DFT (PBE) predicts that a Cu dopant on a Zn site in CdZnSe2 in R3m (1-in-7 replacement) has a substitution energy of 1.65 eV.
WC gives the (110) surface of CoNiAl2 in P4/mmm (6.1 Å film) (remark: doubtful) an electron work function of 4.88 eV.
PBE+D3(BJ) predicts that a two-dimensional crystal of SnPtS2Se2 in Pm (3-layer) has a mean nearest-neighbour (NN) spacing of 2.479 Å, an out-of-plane distance between the outermost atoms of 13.71 Å and an avg. interlayer spacing of 5.393 Å.
RPBE gives a neutral Ga-site vacancy in InGaPAs in R3m (28 atoms per supercell, pure elements as reference) (remark: doubtful: it includes the strain energy of another functional's geometry) a ΔEf of 1.72 eV.
PBE0@PBE predicts that a dilithium cyanamide(100) slab in I4/mmm (7.4-Å-thick slab) has a theoretical Eg (direct) of 5.303 eV.
DFT (PBEsol) predicts that ScInGe2O7 in C2 has a ΔEf of -2.14 eV/atom.
DFT (PBEsol) predicts that a neutral C vacancy (site 2 of 5) in C5Si in P3m1 (under +0.75% of biaxial strain in the (0001) plane ({111} on the underlying cubic axes), 54-atom cell) has an average outward displacement of the defect's nearest neighbors of -0.403 Å and a largest displacement magnitude among host-lattice atoms of 1.521 Å.
DFT-LDA predicts that the (001) surface of KSbS2 in C2/c (5.8 Å film) has a theoretical band gap of 1.04 eV. In the lab, bulk KSbS2 (C2/c) shows a band gap of 1.67 eV (polycrystal, 300 K, database entry flagged as not calculated).